Simulation summary

germania (GeO2) (space group Cc, #9), (001) biaxial strain, ε = +0.75% by GGA-PBE → distance from Ge to its farthest first-shell neighbor 1.775 Å, strain perpendicular to the (001) plane -0.287 %
HfNb2TiO8 (space group Cmm2), +1.5% uniaxial strain along [001] by LAK → calculated band gap 0.00 eV
MgZn5O6 (space group P3m1, #156) by GGA-PBE → V/N 12.3 Å³ per atom
manganese disulfide (MnS2) (space group Pa-3, #205), ↑↓↑↓ spin stacking of (111) planes by LDA → density of states within about 0.4 eV of the Fermi energy 0.844 states/eV per atom, largest local magnetic moment (spin contribution) 1.198 μB, E − EFM (FM-initialized reference) 34.12 meV per Mn atom [observed: MnS2 (pyrite, Pa-3): ordered moment = 5 μB (for Mn)]
TiMoS2Se2, sheet by PBEsol+SOC (remark: doubtful) → electron work function 5.43 eV
NbTaC2 (space group P-6m2, #187) by PET-OMat-S (machine-learned potential) → heat of formation -0.41 eV atom⁻¹
Cs2Sn2Br3I3 (space group Pmmm, #47) by GGA-PBE → CBM effective mass 0.10 m₀
YLuO3 (space group R32, #155), (11-20) biaxial strain, ε = +2% by GGA-PBE → strain perpendicular to the (11-20) plane -1.701 %
Sc5Si3 (space group P63/mcm, #193), fixed Sc5Ge3 cell by GGA-PBE → average distance from each atom to its closest neighbor 2.775 Å, mean distance d_avg of the 11 nearest atoms from the Si site 3.000 Å
WNi (space group P4/mmm, #123) by PET-OMat-S (machine-learned potential) → V/N 13.4 Å³ per atom
A15 Nb3Al (space group Pm-3n) by GGA-PBE (remark: doubtful: the average over energy may be far from the value at the Fermi level itself, and can even change the other way) → density of states within about 0.2 eV of the Fermi energy 1.573 states/eV per atom
In4GaSc3N8 (space group P3m1, #156) by PET-OMAD-S (machine-learned potential) (remark: without LO-TO splitting) → top zone-centre optical mode 642 cm^-1
Y3AlN4 (space group P3m1), on the lattice of In3AlN4 by LDA (remark: doubtful) → mh* (harmonic average over directions) 3.552 m₀
MnFeIn4O8 (space group F-43m, #216), (001) biaxial strain, ε = +1% by PW91 (remark: not the ground state) → largest local magnetic moment (spin contribution) 4.572 μB
hexagonal diamond silicon (space group P63/mmc, #194) by GGA-PBEsol → V/N 20.1 Å³ per atom [observed: Si (Fd-3m): volume = 20.02 Å³/atom (298 K, diffraction)]
La4Mn3RuSi4 (space group Pmm2) by MACE-MPA-0 (machine-learned potential) → compression modulus 50 GPa
PdPt3 (space group R-3m, #166) by LDA (remark: doubtful: it includes the strain energy of another functional's geometry) → heat of formation -0.01 eV atom⁻¹
Ti3Se2O4 (space group C2, #5), (001) biaxial strain, ε = +3% by GGA-PBE → E_strain 5.629 meV/atom, average in-plane normal stress (+ tensile, − compressive) 1.236 GPa
WHfSi2 (space group Pmc21) by GGA-PBE → heat of formation -0.31 eV atom⁻¹
WSTe (space group P3m1, #156), fixed HfSTe cell by rVV10 → average distance from each atom to its closest neighbor 2.620 Å, mean distance d_avg of the 3 nearest atoms from the W site 2.497 Å
ScAl3O6 (space group Cm), +1.2% biaxial strain in the (100) plane by r²SCAN → calculated band gap 4.70 eV
Ir7Pt (space group Cmmm, #65), (010) biaxial strain, ε = -2.4% by r²SCAN → lattice parameter a 5.330 Å, lattice parameter b 7.891 Å, unit cell dimension c 5.333 Å, crystal density 22.81 g/cm³, average distance from each atom to its closest neighbor 2.655 Å, minimum first-shell distance around Pt 2.665 Å
vacancy-ordered double perovskite cesium hexachloroplumbate(IV) (space group Fm-3m, #225), +2.25% uniaxial deformation along [111] by PBE+D3(BJ) (remark: doubtful) → mh* (harmonic average over directions) 2.160 m₀
manganese germanium nitride (MnGeN2) (space group P3m1, #156), (0001) biaxial strain, ε = -1% by GGA-PBE (remark: not the ground state) → lattice parameter a 3.013 Å, unit cell dimension c 5.659 Å, crystal density 5.806 g/cm³, average distance from each atom to its closest neighbor 1.915 Å, minimum first-shell distance around N 1.906 Å, distance from N to its farthest first-shell neighbor 2.107 Å [observed: unstrained MnGeN2 (MgGeN2 type, orthorhombic, Pna21): density = 5.15 g/cm³ (hydrostatic displacement in CCl4)]